Calculated properties

## Cu3SbS4 [Pmn21], at 300 K
r2SCAN results
lattice thermal conductivity: 5.5 W/(m K)
isotopically pure lattice thermal conductivity: 5.5 W/(m K)
lattice thermal conductivity in 100 nm grains: 2.9 W/(m K)
lattice thermal diffusivity: 2.8 mm²/s
isochoric heat capacity: 1.97 MJ/(m³ K)
heat capacity weighted anharmonic linewidth percent of frequency: 2.7
experiment: Cu3SbS4 (I-42m): thermal conductivity 3.96 W/(m K) (polycrystal, 300 K)

## CuMn2CrO6 [P1], at 300 K
r²SCAN+U results
lattice thermal conductivity: 12 W/(m K)
isotopically pure lattice thermal conductivity: 12 W/(m K)
lattice thermal conductivity in 100 nm grains: 7.3 W/(m K)
lattice thermal diffusivity: 3.8 mm²/s
isochoric heat capacity: 3.17 MJ/(m³ K)
heat capacity weighted anharmonic linewidth percent of frequency: 1.2

## FeSO3 [R-3], at 600 K
r²SCAN+U results
lattice thermal conductivity (a): 1.4 W/(m K)
lattice thermal conductivity (b): 1.4 W/(m K)
lattice thermal conductivity (c): 1.6 W/(m K)

## triclinic RuP4, 600 K
r2SCAN results
lattice thermal conductivity: 13 W/(m K)
isotopically pure lattice thermal conductivity: 13 W/(m K)
lattice thermal conductivity in 100 nm grains: 7.9 W/(m K)
lattice thermal diffusivity: 5.1 mm²/s
isochoric heat capacity: 2.51 MJ/(m³ K)
heat capacity weighted anharmonic linewidth percent of frequency: 0.79

## Ni3B [Pnma], at 600 K
r2SCAN results
remark: metallic, and in good metals electrons carry most of the heat; by r2SCAN, their part is 43 W/(m K) at 300 K; the lattice part leaves out scattering by electrons, so may be too high
lattice thermal conductivity (a): 3.5 W/(m K)
lattice thermal conductivity (b): 4.1 W/(m K)
lattice thermal conductivity (c): 2.8 W/(m K)

## MgCdS2 [No. 156], 300 K
r2SCAN results
lattice thermal conductivity (a): 15 W/(m K)
lattice thermal conductivity (b): 15 W/(m K)
lattice thermal conductivity (c): 11 W/(m K)

## CuMnAsS4 [Imma], at 300 K
r2SCAN results
remark: metallic, and in good metals electrons carry most of the heat; the lattice part leaves out scattering by electrons, so may be too high
lattice thermal conductivity: 3.3 W/(m K)
isotopically pure lattice thermal conductivity: 3.3 W/(m K)
lattice thermal conductivity in 100 nm grains: 2.2 W/(m K)
lattice thermal diffusivity: 1.5 mm²/s
isochoric heat capacity: 2.10 MJ/(m³ K)
heat capacity weighted anharmonic linewidth percent of frequency: 3.9

## BiAl2Se4 [No. 126], 600 K
r²SCAN+rVV10 results
lattice thermal conductivity: 1.6 W/(m K)
isotopically pure lattice thermal conductivity: 1.7 W/(m K)
lattice thermal conductivity in 100 nm grains: 1.2 W/(m K)
lattice thermal diffusivity: 1.1 mm²/s
isochoric heat capacity: 1.50 MJ/(m³ K)
heat capacity weighted anharmonic linewidth percent of frequency: 2.8